First-principles data

Compound, Symmetry, System, Theory, Remark, Result, experiment
Ga6Se5S, "P3m1, #156", -, evGW@r2SCAN, -, theoretical band-gap energy 2.36 eV, -
ScTlTe2, "R-3m, #166", -, PBEsol, -, Γ-point frequency of the computational cell's topmost phonon branch 234.3 1/cm, -
Au2In2Te3Se, "P1, #1", -, LDA, -, volume 27.2 Å^3/atom, -
TiTaMnNi, F-43m, +0.5% biaxial strain in the (001) plane, HSE06, -, minimum optical phonon frequency ω_min at the Γ point (imaginary modes negative) 162.7 1/cm, -
ordered Al0.25In0.75Se2, "Cm, #8", -, rVV10, doubtful: the cell and its end members may not have kept one structure, energy relative to the composition-weighted average of InSe2 and AlSe2 in their C2/m forms 16.25 meV/atom, -
ZnSb2, Immm, on the lattice of MgSb2, HSEsol+SOC, -, average DOS within approximately ±0.2 eV of the Fermi level 0.357 states/eV per atom, -
Y2LuAlO6, "R-3, #148", -, SevenNet-l3i5+D3(BJ) (machine-learned potential), -, incompressibility 142 GPa, -
WNbS3Te, "P3m1, #156", -, rVV10, -, average DOS within approximately ±0.2 eV of the Fermi level 0.546 states/eV per atom; Hill shear modulus 27.98 GPa; Hill-averaged Young's modulus 71.66 GPa; elastic tensor component C11 170.3 GPa; elastic tensor component C12 46.05 GPa; elastic tensor component C13 13.58 GPa, -
ScNiMg, "P-62m, #189", -, LDA, -, average DOS within approximately ±0.2 eV of the Fermi level 0.899 states/eV per atom, -
β-cristobalite-type germanium dioxide, "I-42d, #122", biaxially strained by +1% in the (001) plane, PBEsol, without LO-TO splitting, highest-frequency Γ mode without LO–TO splitting 909 1/cm, "unstrained GeO2 (rutile-type, P42/mnm): highest zone-centre phonon 873 cm⁻¹ (300 K, micro-Raman spectroscopy)"
NaTaN2, "R-3m, #166", at p = 2.5 GPa, HSE06@PBE, -, theoretical smallest direct gap 3.165 eV, -
Li2Be2PAs, P4mm, -, PET-OMAD-S (machine-learned potential), -, elastic tensor component C44 38.80 GPa; VRH Poisson's ratio 0.224; aggregate compressional wave velocity V_P 6.382 km/s; isotropic aggregate V_S 3.804 km/s; Debye temperature from elastic constants 527.6 K, -